Simulation summary

Compound  Space group  System  experiment  Functional  Remark  Result
orthorhombic LaAuO2 (lanthanum gold oxide)  Pnnm  +0.5% biaxial strain in the (010) plane  -  GGA-PBEsol  -  energy relative to the unstrained cell 0.395 meV/atom; mean in-plane stress, positive in tension 0.814 GPa
tetragonal BeMg4Se5 (beryllium magnesium selenide)  I-4  -  -  PET-OMAD-S (machine-learned potential)  -  lowest optical phonon at the zone centre (negative if imaginary) 81.80 cm⁻¹
monoclinic TiMo3Al8 intermetallic  Pm  -  -  r²SCAN  -  volume 15.6 Å³/atom
tetragonal Ni9AuBi2 intermetallic  P4/mmm  -  -  SevenNet-l3i5 (machine-learned potential)  -  volume 13.5 Å³/atom
cubic Al2La6NO  Fm-3m  -3% biaxial strain in the (110) plane  -  HSE06  -  calculated band gap 0.00 eV
hexagonal UCoAl4 intermetallic  P-62m  +3% uniaxial strain along [0001]  -  GGA-PBEsol  -  net magnetic moment 0.29 μB/atom
magnesium metasilicate post-perovskite  Cmcm  +2.4% uniaxial strain along [100], other dimensions held  -  AK13  -  mean electron effective mass 0.44 m_e
C18H10S4  P-1  -  -  rVV10  doubtful: the cell isn't fully relaxed  bulk modulus 15 GPa
L12 zirconium trialuminide  Pm-3m  -  ZrAl3 (I4/mmm): Poisson's ratio 0.19 (single crystal), Debye temperature 575 K (from elastic constants, from measured room-temperature elastic constants)  r²SCAN  -  Poisson's ratio (Hill average) 0.227; longitudinal speed of sound in a polycrystal 7.088 km/s; transverse speed of sound in a polycrystal 4.215 km/s; elastic Debye temperature 540.2 K
monoclinic CsBi4Te6 (cesium bismuth telluride)  C2/m  +2% biaxial strain in the (100) plane  -  HSE06  -  mean electron effective mass 0.37 m_e
tetragonal CaMgPb2P4 (calcium magnesium lead phosphide)  I-4  -  -  r²SCAN  -  formation energy -0.27 eV/atom
trigonal ScHf2N3 (scandium hafnium nitride)  P-3m1  -  -  PET-OMAD-S (machine-learned potential)  -  bulk modulus 234 GPa
tetragonal CeNi2P2 (cerium nickel phosphide)  I4/mmm  +1.6% biaxial strain in the (100) plane, other dimensions held  -  GGA-PBEsol  doubtful: the average over energy may be far from the value at the Fermi level itself, and can even change the other way  density of states within about 0.2 eV of the Fermi level 1.161 states/eV per atom
PtSn4  Ccce  +0.75% shear strain between [010] and [001]  -  TM  -  density of states within about 0.2 eV of the Fermi level 0.315 states/eV per atom
Ca2Al3Ga5  Amm2  +3% biaxial strain in the (010) plane, other dimensions held  -  r²SCAN  -  density of states within about 0.2 eV of the Fermi level 0.214 states/eV per atom; energy relative to the unstrained cell 15.76 meV/atom; mean in-plane stress, positive in tension 3.867 GPa
monoclinic Hf2InTe4 (hafnium indium telluride)  P2/m  -  -  HISS  -  calculated band gap 0.00 eV